| Compound | Symmetry | Case | Method | Remark | Result | experiment |
|---|---|---|---|---|---|---|
| VTiHf<sub>2</sub>O<sub>8</sub> | Cm, #8 | N incorporated on the O sublattice (next to 1 Hf, 1 Ti and 1 V), x_N = 6.25% | DFT (PBEsol) | - | calculated largest eigenvalue gap in the neighborhood of the Fermi level 1.751 eV; calculated electronic gap between occupied and empty levels 0.024 eV | - |
| AlGaB<sub>4</sub>N<sub>6</sub> | P3m1, #156 | - | DFT (PBE) | - | calculated largest eigenvalue gap in the neighborhood of the Fermi level 3.189 eV; calculated electronic gap between occupied and empty levels 3.189 eV | - |
| Ge<sub>3</sub>Si<sub>5</sub> | R3m, #160 | Sb incorporated on the Si sublattice (site 4 of 5), 1-in-20 replacement | DFT (r2SCAN) | - | calculated largest eigenvalue gap in the neighborhood of the Fermi level 0.435 eV; calculated electronic gap between occupied and empty levels 0.000 eV | - |
| GaLi<sub>5</sub>N<sub>2</sub>Te | P4/mmm, #123 | - | DFT (PBEsol) | - | calculated largest eigenvalue gap in the neighborhood of the Fermi level 0.433 eV; calculated electronic gap between occupied and empty levels 0.433 eV | - |
| Sn<sub>2</sub>SiGeO<sub>8</sub> | Immm, #71 | Bi incorporated on the Sn sublattice, x_Bi = 12.5% | DFT (PBEsol) | - | calculated largest eigenvalue gap in the neighborhood of the Fermi level 0.667 eV; calculated electronic gap between occupied and empty levels 0.000 eV | - |
| elemental silicon | R-3m, #166 | -2% biaxial strain in the (111) plane | DFT (LDA) | - | calculated largest eigenvalue gap in the neighborhood of the Fermi level 0.478 eV; calculated electronic gap between occupied and empty levels 0.478 eV | unstrained Si (cubic, Fd-3m): band gap = 1.11 eV |
| Al<sub>2</sub>GaIn<sub>3</sub>N<sub>6</sub> | P3m1, #156 | - | HSE06@PBE | - | calculated largest eigenvalue gap in the neighborhood of the Fermi level 1.678 eV; calculated electronic gap between occupied and empty levels 1.678 eV | - |
| wurtzite InP | P63mc | - | hybrid DFT (HSE06) | - | calculated largest eigenvalue gap in the neighborhood of the Fermi level 1.674 eV; calculated electronic gap between occupied and empty levels 1.674 eV | InP (P63mc): band gap = 1.42 eV (nanostructure, 300 K, photoluminescence) |
| GeSi11 | Cm | - | GFN1-xTB (tight binding) | - | calculated largest eigenvalue gap in the neighborhood of the Fermi level 0.513 eV; calculated electronic gap between occupied and empty levels 0.513 eV | - |
| AlBN2 | P3m1 | neutral N vacancy (next to 1 Al and 3 B), 36-atom cell | DFT (PBEsol) | doubtful: the moment doesn't fit the electron count, so bands are partly filled on this k-mesh | calculated largest eigenvalue gap in the neighborhood of the Fermi level 1.272 eV; calculated electronic gap between occupied and empty levels 0.000 eV | - |
| trigonal indium gallium aluminum arsenide (In₄GaAlAs₆) | P3m1 | - | rSCAN | - | calculated largest eigenvalue gap in the neighborhood of the Fermi level 0.370 eV; calculated electronic gap between occupied and empty levels 0.370 eV | - |
| Cd<sub>6</sub>SSe<sub>5</sub> | P3m1, #156 | Te incorporated on the Se sublattice (site 3 of 5), 1-in-15 replacement | HSE06@PBE | - | calculated largest eigenvalue gap in the neighborhood of the Fermi level 1.387 eV; calculated electronic gap between occupied and empty levels 1.387 eV | - |
| TiSnS3Se | P3m1 | - | hybrid DFT (HSE06) | - | calculated largest eigenvalue gap in the neighborhood of the Fermi level 0.591 eV; calculated electronic gap between occupied and empty levels 0.591 eV | - |
| GeSb<sub>2</sub>S<sub>2</sub>Te<sub>2</sub> | R3m, #160 | neutral vacancy on the Sb sublattice (next to 6 Te), supercell of 28 atoms | HSEsol | doubtful: the moment doesn't fit the electron count, so bands are partly filled on this k-mesh | calculated largest eigenvalue gap in the neighborhood of the Fermi level 0.492 eV; calculated electronic gap between occupied and empty levels 0.000 eV; net spin magnetic moment per cell 1.25 Bohr magnetons; largest single-site spin moment (m<sub>max</sub>) 0.285 Bohr magnetons | - |
| Ag<sub>3</sub>Li<sub>3</sub>Cl<sub>5</sub>Br | P3m1, #156 | - | DFT (PBE) | - | calculated largest eigenvalue gap in the neighborhood of the Fermi level 1.529 eV; calculated electronic gap between occupied and empty levels 1.529 eV | - |
| Ta3VO10 | Pm | N substituting for O (site 2 of 10), 10% N | DFT (r2SCAN) | - | calculated largest eigenvalue gap in the neighborhood of the Fermi level 0.376 eV; calculated electronic gap between occupied and empty levels 0.376 eV | - |
| half-Heusler titanium nickel stannide | - | La incorporated on the Ti sublattice, 1-in-8 replacement | DFT (PBE) | doubtful: the moment doesn't fit the electron count, so bands are partly filled on this k-mesh | calculated largest eigenvalue gap in the neighborhood of the Fermi level 0.397 eV; calculated electronic gap between occupied and empty levels 0.000 eV | - |
| InAl<sub>3</sub>N<sub>4</sub> | P-43m, #215 | - | revTPSS | - | calculated largest eigenvalue gap in the neighborhood of the Fermi level 2.292 eV; calculated electronic gap between occupied and empty levels 2.292 eV | - |
| hafnium nitride bromide | - | neutral vacancy on the N sublattice in a sheet, supercell of 24 atoms | DFT (PBEsol) | - | calculated largest eigenvalue gap in the neighborhood of the Fermi level 1.391 eV; calculated electronic gap between occupied and empty levels 0.000 eV | - |
| SnGeO4 | Cmmm | - | hybrid DFT (HSE06) | - | calculated largest eigenvalue gap in the neighborhood of the Fermi level 2.798 eV; calculated electronic gap between occupied and empty levels 2.798 eV | - |
| Cd<sub>3</sub>MgTe<sub>4</sub> | P3m1, #156 | neutral vacancy on the Te sublattice (site 2 of 4), supercell of 32 atoms | PBE+D3 | - | calculated largest eigenvalue gap in the neighborhood of the Fermi level 0.941 eV; calculated electronic gap between occupied and empty levels 0.941 eV | - |
| Cd<sub>4</sub>S<sub>2</sub>TeSe | I-42m, #121 | P incorporated on the Te sublattice, 1-in-4 replacement | PBE+D3 | - | calculated largest eigenvalue gap in the neighborhood of the Fermi level 0.698 eV; calculated electronic gap between occupied and empty levels 0.000 eV | - |
| Nb<sub>2</sub>LiNaO<sub>6</sub> | R3, #146 | - | PW91 | - | calculated largest eigenvalue gap in the neighborhood of the Fermi level 3.942 eV; calculated electronic gap between occupied and empty levels 3.942 eV | - |
| GeSi2O6 | C2 | - | DFT (PBE) | - | calculated largest eigenvalue gap in the neighborhood of the Fermi level 4.559 eV; calculated electronic gap between occupied and empty levels 4.559 eV | - |
| Zn<sub>4</sub>CdMgO<sub>6</sub> | P1, #1 | - | hybrid DFT (HSE06) | - | calculated largest eigenvalue gap in the neighborhood of the Fermi level 2.349 eV; calculated electronic gap between occupied and empty levels 2.349 eV | - |
| Al3GaP4 | P-43m | Ge substituting for Ga, 1 in 4 | DFT (LDA) | - | calculated largest eigenvalue gap in the neighborhood of the Fermi level 1.280 eV; calculated electronic gap between occupied and empty levels 0.000 eV | - |
| Li2TaNbO6 | R3 | neutral O interstitial, 40-atom cell | PBE0@PBE | - | calculated largest eigenvalue gap in the neighborhood of the Fermi level 5.640 eV; calculated electronic gap between occupied and empty levels 5.640 eV | - |
| Al<sub>2</sub>Ga<sub>3</sub>ScN<sub>6</sub> | P3m1, #156 | Sn incorporated on the Al sublattice (site 2 of 2), x_Sn = 25% | DFT (PBE) | doubtful: the moment doesn't fit the electron count, so bands are partly filled on this k-mesh | calculated largest eigenvalue gap in the neighborhood of the Fermi level 0.601 eV; calculated electronic gap between occupied and empty levels 0.000 eV | - |
| Li<sub>2</sub>ClI | R-3m, #166 | neutral vacancy on the I sublattice, supercell of 28 atoms | DFT (PBE) | - | calculated largest eigenvalue gap in the neighborhood of the Fermi level 2.030 eV; calculated electronic gap between occupied and empty levels 0.922 eV | - |
| GaLaBaO<sub>4</sub> | P2<sub>1</sub>2<sub>1</sub>2<sub>1</sub>, #19 | - | LAK | - | calculated largest eigenvalue gap in the neighborhood of the Fermi level 4.707 eV; calculated electronic gap between occupied and empty levels 4.707 eV | - |
| Mg<sub>2</sub>GeSiO<sub>6</sub> | R3, #146 | neutral antisite Si on the Mg sublattice (site 2 of 2), supercell of 40 atoms | PBE+D3(BJ) | - | calculated largest eigenvalue gap in the neighborhood of the Fermi level 2.954 eV; calculated electronic gap between occupied and empty levels 1.913 eV | - |
| Sr<sub>2</sub>H<sub>3</sub>I | P-3m1, #164 | - | DFT (PBEsol) | - | calculated largest eigenvalue gap in the neighborhood of the Fermi level 1.895 eV; calculated electronic gap between occupied and empty levels 1.895 eV | - |